DFT results

When Nb$_{2}$FeNiSn$_{2}$ (space group #122) is calculated with DFT (r2SCAN), the volume is 17.6 Å³/atom.
We ran DFT (r2SCAN) on Cu2HgSiSe3S (space group Cm) and found that its volume is 21.6 Å³/atom.
We ran DFT (r2SCAN) on TiRu$_{3}$Be$_{8}$ (space group #156) and found that its volume is 9.7 Å³/atom.
When K2Li4UO6 (space group P-3m1) is calculated with DFT (r2SCAN), the volume is 13.6 Å³/atom. When it is measured, the volume is 13.64 Å³/atom (diffraction).
We ran DFT (r2SCAN) on Mg$_{8}$Pd$_{2}$Ag (space group #8) and found that its volume is 19.1 Å³/atom.
We ran r2SCAN+rVV10 on Cd$_{2}$PoSe (space group #115) and found that its volume is 32.8 Å³/atom.
When Hf$_{2}$Zn$_{2}$Ga (space group #12) is calculated with DFT (r2SCAN), the volume is 17.3 Å³/atom.
We ran r2SCAN+rVV10 on BaSrSbI (space group #160) and found that its volume is 42.5 Å³/atom.
When Ag$_{2}$Zn$_{8}$Ga (space group #12) is calculated with DFT (r2SCAN), the volume is 15.1 Å³/atom.
We ran r2SCAN+rVV10 on CsBiZn$_{2}$Br$_{8}$ (space group #148) and found that its volume is 32.2 Å³/atom.
We ran r2SCAN+rVV10 on monoclinic Ca3YbSb3 (space group Cc) and found that its volume is 29.3 Å³/atom.
We ran DFT (r2SCAN) on SrPd$_{2}$Si (space group #63) and found that its volume is 20.3 Å³/atom.
We ran DFT (r2SCAN) on Li$_{2}$SnSiS$_{4}$ (space group #8) and found that its volume is 21.0 Å³/atom.
We ran DFT (r2SCAN) on Ag$_{3}$SeF (space group #14) and found that its volume is 17.9 Å³/atom.
When Y$_{2}$Pd$_{6}$B (space group #225) is calculated with DFT (r2SCAN), the volume is 16.2 Å³/atom.
We ran DFT (r2SCAN) on La3Ir2Pt2Si4 (space group Immm) and found that its volume is 19.9 Å³/atom.
We ran r2SCAN+U on KNaCuP$_{2}$O$_{7}$ (space group #14) and found that its volume is 13.7 Å³/atom.
We ran DFT (r2SCAN) on Ra$_{3}$Cr$_{2}$H$_{12}$ (space group #164) and found that its volume is 15.0 Å³/atom.
We ran r2SCAN+rVV10 on C$_{15}$H$_{13}$BrCl$_{2}$N$_{2}$O$_{3}$ (space group #2) and found that its volume is 10.4 Å³/atom.
When Sr$_{2}$BiAlO$_{6}$ (space group #87) is calculated with DFT (r2SCAN), the volume is 12.5 Å³/atom.
When tetragonal SrZnBi2 (space group I4/mmm) is calculated with r2SCAN+rVV10, the volume is 29.3 Å³/atom.
When ZrPd$_{8}$Al$_{2}$ (space group #12) is calculated with DFT (r2SCAN), the volume is 15.2 Å³/atom.
We ran r2SCAN+rVV10 on CoSc$_{6}$Te$_{5}$ (space group #12) and found that its volume is 24.6 Å³/atom.
We ran DFT (r2SCAN) on MnRh$_{2}$Pt$_{8}$ (space group #12) and found that its volume is 14.9 Å³/atom.